| Compound | Space group | Case | Functional | Remark | Result | experiment |
|---|---|---|---|---|---|---|
| ScZnAlO4 | R3m | -0.75% biaxial strain in the (0001) plane | DFT-LDA | - | computed smallest direct gap 3.331 eV | - |
| orthorhombic KLaO6Ti2 | Amm2 | - | HSE06 hybrid DFT | - | computed E_g 3.37 eV | - |
| rhombohedral LaGaO3 | R-3c | +1.5% uniaxial strain along [0001] | DFT-LDA | - | electron effective mass m* 0.47 m_0 | - |
| SiGe | P-3m1 | +2.4% biaxial strain in the (11-20) plane | GFN1-xTB (tight binding) | - | lowest optical phonon frequency at Γ (imaginary shown as negative) 72.61 1/cm | - |
| half-Heusler FeSbTa | - | +1.5% uniaxial strain parallel to [110] | HSE06 hybrid DFT | - | computed E_g 1.67 eV | unstrained FeSbTa (F-43m): band gap 0.53 eV (room-temperature FTIR reflectance) |
| Sn3Ge2SiN8 | Pm | +1.5% uniaxial strain along [100] | revTPSS | - | electron effective mass m* 0.18 m_0 | - |
| NaH | Fm-3m | - | GGA-PBEsol | - | volume per atom 13.8 Å³ per atom | volume 14.53 Å³/atom (diffraction) |
| cubic titanium orthosilicate | F-43m | - | r2SCAN meta-GGA | - | computed smallest direct gap 4.765 eV | - |
| orthorhombic Ge4PbSn3 | Amm2 | - | GFN1-xTB (tight binding) | - | lowest optical phonon frequency at Γ (imaginary shown as negative) 22.95 1/cm | - |
| hexagonal ordered ScGa0.5Al0.5O3 | P-6m2 | under uniaxial strain of -2.25% in the [1-100] direction, other dimensions fixed | SevenNet-l3i5 (machine-learned potential) | - | strain energy 5.134 meV atom⁻¹; longitudinal stress in uniaxial tension (+) or compression (−) -6.786 GPa | - |
| AlGe2TaO6 | Fm-3m | at 7.5 GPa | HSE06@PBE | - | computed E_g 3.16 eV | - |
| orthorhombic sodium selenate | Fddd | +0.8% uniaxial strain parallel to [001] | DFT-LDA | - | computed E_g 3.14 eV | - |
| monoclinic MoSeTe | Pm | biaxially strained by +1.6% in the (001) plane, cell otherwise fixed | rev-vdW-DF2 | - | computed smallest direct gap 0.775 eV | - |
| tetragonal CoIrNiSi6 | I4mm | pressurized to 3 GPa | GGA-PBE | - | ΔV/V -1.783 % | - |
| tetragonal S4ScSi4V2Y | I4mm | (001) in-plane biaxial strain of +0.8% | PET-MAD-S 1.6 (machine-learned potential) | - | strain energy 1.606 meV atom⁻¹; direction-averaged in-plane stress σ_ip (positive for tension) 1.988 GPa | - |
| α-tin selenide | - | - | rVV10 | - | length of lattice vector a 11.86 Å; unit-cell edge length b 4.249 Å; c-axis lattice parameter 4.568 Å; calculated density 5.705 g cm⁻³; average nearest-neighbour interatomic distance 2.817 Å | a = 11.516, b = 4.151, c = 4.446 Å (295 K, powder XRD, on the paper's own axes), density 6.18 g/cm³ (orthorhombic distorted rock salt, 300 K) |
| cubic manganese | Im-3m | - | GGA-PBE | doubtful | net spin moment 0.81 Bohr magnetons per atom | - |
| rhombohedral AsBInN | R3m | - | SCAN | - | D(E) averaged from about 0.2 eV below to about 0.2 eV above E_F 0.023 states/eV per atom | - |
| TaW5Mo2 | Pm | -2% biaxial strain in the (010) plane | GGA-PBEsol | - | D(E) averaged from about 0.2 eV below to about 0.2 eV above E_F 0.451 states/eV per atom; strain energy 20.47 meV atom⁻¹; direction-averaged in-plane stress σ_ip (positive for tension) -10.76 GPa | - |
| orthorhombic ordered Sn0.25Ge0.75O2 | Cmmm | -1.2% uniaxial strain parallel to [010] | GGA-PBEsol | - | directional harmonic mean hole mass ⟨1/m_h*⟩⁻¹ 1.319 m_0; strain energy 2.082 meV atom⁻¹; longitudinal stress in uniaxial tension (+) or compression (−) -5.201 GPa | - |
| orthorhombic ordered Cd0.5Zn0.5Se0.5Te0.5 | Pmm2 | - | GGA-PBE | - | length of lattice vector a 4.340 Å; unit-cell edge length b 4.388 Å; c-axis lattice parameter 6.218 Å; calculated density 5.391 g cm⁻³; average nearest-neighbour interatomic distance 2.612 Å; minimum first-shell distance around Zn 2.546 Å | - |
| trigonal CdS3Zn2 | P3m1 | - | HSE06@PBE | - | computed E_g 2.45 eV | - |
| 6H-silicon carbide | - | (10-10) in-plane biaxial strain of -1% | Tersoff (force field) | - | strain energy 3.562 meV atom⁻¹; direction-averaged in-plane stress σ_ip (positive for tension) -5.602 GPa | - |
| rock salt strontium oxide | - | pressurized to 4 GPa | WC | - | computed smallest direct gap 3.254 eV | SrO (NaCl structure, Fm-3m) at ambient pressure: smallest direct gap 5.79 eV (2 K, at X) |